[HSE06] Tb3In5S12 [No. 11]: volume = 23 Å³ per atom [observed: volume 22.64 Å³/atom (diffraction)]
[Boltzmann equation in r2SCAN+rVV10] Cu2ZnSiSeS3 [No. 1], temperature: 300: mean lattice thermal conductivity in r2SCAN with dispersion forces at 300 K = 6.14 W/(m K), lattice thermal conductivity in its worst direction at 300 K by the Boltzmann equation in r2SCAN = 5.95 W/(m K), ratio of the best direction's lattice thermal conductivity to the worst's at 300 K by the Boltzmann equation in r2SCAN = 1.05, mean width of the phonons, as a share of their frequency, at 300 K by the Boltzmann equation in r2SCAN = 2.54 %, share of the lattice thermal conductivity that is tunnelling between modes at 300 K by the Boltzmann equation in r2SCAN = 1.71 %
[r2SCAN+rVV10] Bi2GeO5 [No. 36]: volume = 14 Å³ per atom [observed: volume 14.46 Å³/atom (diffraction)]
[Meep, on r2SCAN] V5GeB2 [I4/mcm]: wire-grid extinction ratio at 365 nm = 36.3 dB, wire-grid transmittance at 365 nm = 64 %
[r2SCAN+rVV10] AlICl2 [No. 12]: volume = 33 Å³ per atom
[r2SCAN+U] GdCuO2 [No. 166]: net magnetic moment = 0.0 μB per atom
[phonons at Γ and the response to a field (r2SCAN+rVV10)] Cd4TeSe3 [P-43m], temperature: 300, carriers: electrons, doping: 18: static permittivity, as AMSET was given it = 10.2, polar phonon's effective energy = 24 meV
[Meep, on r2SCAN+rVV10] CdSnBi2 [No. 122]: contrast of the mask's dense lines = 93.2 %, mask's difference in best focus between two pitches = 15.6 nm
[HSE06] tetragonal PbTiO3: calculated least direct gap = 3.98 eV
[Boltzmann equation in r2SCAN] t-ZrO2, temperature: 300, grain: 1: mean lattice thermal conductivity at 300 K by the Boltzmann equation in r2SCAN = 5.47 W/(m K), lattice thermal conductivity in its worst direction at 300 K by the Boltzmann equation in r2SCAN = 4.34 W/(m K), ratio of the best direction's lattice thermal conductivity to the worst's at 300 K by the Boltzmann equation in r2SCAN = 1.39, mean width of the phonons, as a share of their frequency, at 300 K by the Boltzmann equation in r2SCAN = 5.10 %, share of the lattice thermal conductivity that is tunnelling between modes at 300 K by the Boltzmann equation in r2SCAN = 8.65 %, mean lattice thermal conductivity in grains of 1 nm at 300 K by the Boltzmann equation in r2SCAN = 1.72 W/(m K) [observed: thermal conductivity 2.5 W/(m K) (tetragonal, ceramic, 293 K, Y2O3-stabilised (Y-TZP))]
[HSE06] Cu2GaAlTe2S2 [No. 5]: net magnetic moment = 0.0 μB per atom
[r²SCAN] Sr2ZnOsO6 [No. 14]: formation energy = -2.2 eV per atom